PET-OMat-S (machine-learned potential) gives a neutral Ga-on-In antisite defect (site 1 of 4) in trigonal In$_2$GaSbAs$_2$ [P3m1] (48-atom supercell, elemental reference states) a formation enthalpy of 0.0 eV.
PET-OMAD-S (machine-learned potential) predicts that the (100) surface plane of tetragonal Al$_2$Cd [I4/mmm] (9.1 Å slab) has an E$_{surf}$ of 0.8 J/m^2.
r2SCAN+D3(BJ) gives t-SnBaF4 an a-axis length of 4.319 Å, a c of 10.81 Å, a density of 5.468 g/cm^3, an average nearest-neighbour interatomic distance of 2.320 Å and a mean interlayer distance of 10.81 Å. Experiment gives SnBaF4 (P4/nmm) a = 4.352 Å (298 K, neutron powder diffraction) and a density of 5.15 g/cm³ (tetragonal, X-ray density).
B3LYP gives the (100) surface plane of tetragonal Cs$_2$TiBrICl$_4$ [I4mm] (11.1 Å slab) a calculated smallest direct gap of 2.818 eV.
r2SCAN+SOC predicts that the (100) surface plane of orthorhombic PbSiGe$_2$ [Pmn2$_1$] (8.4 Å slab) (remark: doubtful: it includes the strain energy of another functional's geometry) has an E$_{surf}$ of 0.8 J/m^2.
PBE0 gives the (100) surface of ScPO4 [I-4] (5.7 Å film) a calculated smallest direct gap of 7.338 eV.
r2SCAN gives the (11$\bar{2}$0) surface plane of trigonal Cd$_2$Zn$_2$S$_3$Te [P3m1] (4.0 Å slab) a VBM depth below vacuum of 6.2 eV.
RPBE predicts that the (010) surface plane of monoclinic In$_2$AlPAs$_2$ [Cm] (8.2 Å slab) has an E$_{vac}$ − E$_{CBM}$ of 3.7 eV.
r2SCAN+rVV10 gives TiW2 [Fmmm] a N(E) within ~0.2 eV of E$_F$ of 0.943 states/eV per atom and a mean Fermi velocity ⟨v$_F$⟩ of 4.606 10⁵ m/s.
PBEsol predicts that the (11$\bar{2}$0) surface plane of rhombohedral CuYOS [R3m] (7.6 Å slab) has an E$_{surf}$ of 1.0 J/m^2.
GFN1-xTB (tight binding) gives monoclinic HfGeSi$_4$N$_8$ [Pm] (remark: doubtful) a harmonic mean of the directional hole effective masses of 3.737 m_0.
PBE+D3(BJ) gives a neutral Se-on-Bi antisite defect (site 6 of 6) in trigonal Bi$_3$Te$_2$Se [P3m1] (simulation box of 36 atoms) an average outward breathing displacement of the defect's nearest neighbours of -0.031 Å and a maximum host-atom displacement of 0.056 Å.
PBE+D3(BJ) gives a neutral S vacancy (next to 2 Hf and 1 Ta) in monoclinic HfZrTa$_2$S$_8$ [P2/m] (24-atom supercell, elemental reference states) a formation enthalpy of 4.0 eV.
PBEsol+U predicts that cubic BaSrZnTeO$_6$ [F$\bar{4}$3m] has a Debye temperature (elastic) of 450.4 K.
PBEsol gives the (100) surface plane of tetragonal Ga$_2$Ta$_3$ [P4/mbm] (13.7 Å slab) an E$_{surf}$ of 3.0 J/m^2.
r2SCAN predicts that a (111) film of NiSi2 (about 9 Å thick, with Pt for the outermost Si) has a work function Φ of 5.1 eV.
rigid-ion Morse (force field) predicts that monoclinic SnGe$_2$SiO$_8$ [C2] has a volume of 20 Å3/atom.
PBE predicts that the (001) surface plane of δ-HfN (11.2 Å slab) has a work function Φ of 2.0 eV. As measured, HfN (Fm-3m) has a work function of 3.7 eV.
PBEsol predicts that K2Y2SO3 [Pm] has a harmonic mean of the directional hole effective masses of 0.702 m_0, a G$_{Hill}$ of 35.75 GPa, a VRH-averaged elastic modulus E of 90.39 GPa, a max. Γ phonon freq. (computed cell) of 457.6 cm⁻¹, an energy relative to the composition-weighted average of KYS$_2$ and KYO$_2$ in their R$\bar{3}$m forms of 75.06 meV/atom and a Poisson's ratio from the Hill-averaged bulk and shear moduli of 0.264.
PBE predicts that a neutral Zr vacancy in Zr2N2S [P63/mmc] (40-atom cell) (remark: doubtful: the moment doesn't fit the electron count, so bands are partly filled on this k-mesh) has a calculated largest energy gap near the Fermi level of 0.675 eV and a calculated gap between the highest occupied and lowest unoccupied levels of 0.000 eV. In experiments on Zr2N2S (P63/mmc), the optical gap is 2.9 eV (film, nanostructure, 99 nm, ellipsometry).
PBE gives the (100) surface of MgZnF4 [Cmmm] (6.7 Å film) a calculated electronic band gap of 4.4 eV.
revPBE+D3 predicts that the (10$\bar{1}$0) surface plane of 6H-ZnS (4.3 Å slab) has a VBM depth below vacuum of 4.5 eV. Experiment gives ZnS (phase not stated) an ionisation energy of 7.5 eV (photothreshold).
PBE gives the (110) surface of BaSrSi4 [C2221] (20.0 Å film) a work function Φ of 3.4 eV.
TPSS gives a neutral Ta vacancy (3-fold site) in hexagonal TaN [P$\bar{6}$2m] (simulation box of 36 atoms) a N(E) within ~0.4 eV of E$_F$ of 0.211 states/eV per atom.
PBE predicts that Co2PtCu [Pmmm] has a N(E) within ~0.2 eV of E$_F$ of 1.027 states/eV per atom, a mean Fermi velocity ⟨v$_F$⟩ of 2.879 10⁵ m/s, a spin polarisation of the electronic states near the Fermi level of -69.39 % and a maximum site-projected spin moment of 1.747 Bohr magnetons.
rigid-ion Morse (force field) predicts that the (001) surface plane of tetragonal Mg$_2$ZnO$_3$ [I4/mmm] (6.3 Å slab) has an E$_{surf}$ of 1.1 J/m^2.
GLLB-SC gives the (100) surface plane of tetragonal SnSi$_2$Ge$_3$ [I$\bar{4}$m2] (d$_{slab}$ = 6.1 Å, hydrogen termination) a calculated electronic band gap of 1.7 eV.
PBE gives paraelectric LiNbO$_3$ [R$\bar{3}$c] a heat of formation of -2.6 eV atom⁻¹. Experimentally, LiNbO3 (rhombohedral, R3c) has a formation enthalpy of -1342 kJ/mol, or -2.782 eV/atom (powder, 298 K, oxide melt solution calorimetry with thermochemical cycle).
PBEsol+SOC predicts that the (111) surface of YSn3 [Pm-3m] (10.6 Å film) (remark: doubtful) has a N(E) within ~0.2 eV of E$_F$ of 0.589 states/eV per atom.
PBEsol gives orthorhombic ReCoP [Pnma] a volume of 12 Å3/atom.
rev-vdW-DF2 predicts that a nanosheet of monoclinic Sn$_3$Ge$_5$S$_3$Se$_5$ [Pm] (2 layers thick) has an average nearest-neighbour interatomic distance of 2.570 Å, a vertical distance between the top and bottom atoms of 19.54 Å and a mean interlayer distance of 11.13 Å.
PBEsol predicts that N at the O position in rhombohedral Zr$_3$O [R$\bar{3}$c] (1 out of 8) (remark: doubtful: it includes the strain energy of another functional's geometry) has a substitution energy of 1.6 eV.